Calculated properties

With r²SCAN, we obtain for a (100) surface slab of chromium(III) phosphide (~8 Å thick, outermost P replaced by Sb) a calculated band gap of 0.0 eV.

As measured, bulk Gd2O3 (Ia-3) has a band gap of 5.2 eV. Calculations on a (0001)-oriented surface of hexagonal gadolinium sesquioxide [P-3m1, trigonal] (11.7 Å thick layer) with GGA-PBEsol yield a calculated band gap of 3.0 eV.

Calculations on orthorhombic gold trisulfide [Fdd2, orthorhombic] with HSE (remark: doubtful: the step to a band edge, which was taken from another method's bands, may not hold here) yield a calculated band gap of 0.8 eV.

With r²SCAN, we obtain for orthorhombic B2Al2P3As [Amm2, orthorhombic] a calculated band gap of 0.8 eV.

With HSE, we obtain for TlAlF4 [P4/mmm] a calculated band gap of 5.4 eV.

Calculations on a two-dimensional (2D) nanosheet of monoclinic Bi2Sb2S3Te3 [Cm, monoclinic] (1 monolayer) with HSE06@PBE yield a calculated band gap of 1.1 eV.

With HSE06@PBE, we obtain for TaNbO5 [P21/m] a calculated band gap of 4.0 eV.

With HSE, we obtain for a sheet of SnBiSbSe4 [R3m] (2 layers) a calculated band gap of 0.6 eV.

With DFT-LDA, we obtain for a (100)-oriented surface of orthorhombic Ag2PdSn intermetallic [Pmmn, orthorhombic] (4.7 Å thick layer) a calculated band gap of 0.0 eV.

With GGA-PBEsol, we obtain for monoclinic Ca2Mn3O8 (calcium manganese oxide) [C2/m, monoclinic] (remark: not the ground state) a calculated band gap of 0.8 eV.

When Pd3Bi2Se2 (C2/m) is measured, the band gap is 0 eV (a metal, no gap). With r²SCAN, we obtain for monoclinic Pd3Bi2Se2 (palladium bismuth selenide) [C2/m, monoclinic] a calculated band gap of 0.0 eV.

With HSE06@PBE, we obtain for the (010) surface of Ge2N2O [Cmc21] (5.8 Å film) a calculated band gap of 2.7 eV.

Calculations on O3-type sodium cobalt oxide with HSE yield a calculated band gap of 4.1 eV.

Calculations on a two-dimensional (2D) nanosheet of HgI2-type zinc(II) chloride (1 monolayer) with HSE06@PBE yield a calculated band gap of 5.8 eV.

In the lab, GaTe (P63/mmc) shows a smallest direct gap of 1.45 eV (film, optical transmission). Calculations on β-gallium monotelluride with HSE06@PBE yield a calculated band gap of 0.6 eV.

Calculations on trigonal AuYSe2 (gold yttrium selenide) [P3m1, trigonal] with HSE yield a calculated band gap of 0.6 eV.